Simulation summary

MgSb$_2$ in P2$_1$/m, #11 by GGA-PBEsol -> energy of formation -0.10 eV/atom
ordered In$_{0.5}$Ga$_{0.5}$P in Amm2, #38 by DFT-LDA (remark: doubtful: it includes the strain energy of another functional's geometry) -> energy of formation -0.28 eV/atom
kyanite (Al2SiO5) in P-1 by r2SCAN meta-GGA -> energy of formation -3.26 eV/atom; vs observed: formation enthalpy = -2590 kJ/mol (298.15 K, solution calorimetry and heat capacities)
Sn$_2$GeSi$_9$ in Cm, #8 by WC (remark: doubtful: it includes the strain energy of another functional's geometry) -> energy of formation 0.09 eV/atom
InGaAlAs$_3$ in P3m1, #156 by WC (remark: doubtful: it includes the strain energy of another functional's geometry) -> energy of formation -0.29 eV/atom
B19 MoPt by PET-OMat-S (machine-learned potential) -> energy of formation -0.34 eV/atom
Si5C3Ge2 in Imm2 by GGA-PBEsol -> energy of formation 0.19 eV/atom
TiRuV$_2$O$_6$ in R3, #146 by revPBE (remark: doubtful: it includes the strain energy of another functional's geometry) -> energy of formation -2.03 eV/atom
rhombohedral LaOF by PBEsol+D3(BJ) -> energy of formation -4.00 eV/atom; vs observed: formation enthalpy = -1211 kJ/mol, or -4.184 eV/atom (powder, 298 K, oxide melt drop solution calorimetry)
Si$_3$Ge$_2$C in Pm, #6 by GGA-PBE -> energy of formation 0.30 eV/atom
TiSnTaS6 in R3, sheet, 1 layer by rev-vdW-DF2 -> energy of formation -0.93 eV/atom
InCu3O2 in R-3m by RPBE (remark: doubtful: it includes the strain energy of another functional's geometry) -> energy of formation -0.40 eV/atom
ordered YbSe$_{0.75}$S$_{0.25}$ in Pm$\bar{3}$m, #221 by r2SCAN meta-GGA -> energy of formation -2.30 eV/atom
Cs$_2$K$_2$Ag$_2$SbBi in Pm, #6 by DFT-LDA (remark: doubtful: it includes the strain energy of another functional's geometry) -> energy of formation -0.32 eV/atom
TiSnS2Se2 in Cm, sheet, 1 layer by rev-vdW-DF2 -> energy of formation -0.73 eV/atom
ordered W$_{0.5}$Mo$_{0.5}$Si$_2$ in Cmme, #67 by GGA-PBE -> energy of formation -0.42 eV/atom
FeB$_2$ in Pnma, #62 by r2SCAN meta-GGA -> energy of formation -0.13 eV/atom
WZr2MoSe8 in Pmm2 by rev-vdW-DF2 -> energy of formation -0.82 eV/atom
SiGeO4 in C2221 by MACE-MPA-0+D3(BJ) (machine-learned potential) -> energy of formation -2.39 eV/atom
Ni2PSbS2 in P21 by GGA-PBE -> energy of formation -0.30 eV/atom
MgSn$_3$O$_4$ in I4mm, #107 by PBEsol+D3 -> energy of formation -1.62 eV/atom
InGaSbAs in R3m, #160 by DFT-LDA (remark: doubtful: it includes the strain energy of another functional's geometry) -> energy of formation -0.17 eV/atom
ordered W$_{0.5}$Mo$_{0.5}$ in Cmmm, #65 by GGA-PBEsol -> energy of formation 0.00 eV/atom
Al$_6$GaBP$_8$ in F$\bar{4}$3m, #216 by GGA-PBEsol -> energy of formation -0.44 eV/atom